full-Heusler LiPd2Ge by PBE → volume 14.1 Å³ per atom
BeZnSeTe (space group P3m1), biaxially strained by -1% in the (0001) plane by PBEsol → strain normal to the (0001) plane 0.462 %
LiPt3 (space group Pm-3m) by SCAN → density of states within about 0.2 eV of the Fermi level 0.486 states/eV per atom, mean Fermi velocity 6.378 10⁵ m/s
TiRhCoAl (space group P4mm) by MACE-MPA-0 (machine-learned potential) → elastic constant C44 92.17 GPa, Poisson's ratio (Hill average) 0.322, longitudinal speed of sound in a polycrystal 6.309 km/s, transverse speed of sound in a polycrystal 3.234 km/s, elastic Debye temperature 454.2 K
D019 Ti3Al, under 4.5 GPa pressure by LDA → volume 15.1 Å³ per atom [lab value: Ti3Al (P63/mmc) at ambient pressure: volume 16.72 Å³/atom (300 K, diffraction)]
c-BN, biaxially strained by +2% in the (001) plane by PBEsol → hole mass (harmonic mean over directions) 0.514 m_e, shear modulus (Hill average) 368.2 GPa, Young's modulus (Hill average) 814.5 GPa, energy relative to the unstrained cell 12.44 meV/atom, mean in-plane stress, positive in tension 16.57 GPa [lab value: unstrained BN (cubic, F-43m): shear modulus 409 GPa, Young's modulus 850 GPa (polycrystal, bulk, 100 nm indent depth, nanoindentation)]
B2NP (space group P3m1), biaxially strained by -0.75% in the (0001) plane by GFN1-xTB (tight binding) → volume 8.9 Å³ per atom
AlBN2 (space group R3m) by GW (G0W0 from PBE) → calculated band gap 4.59 eV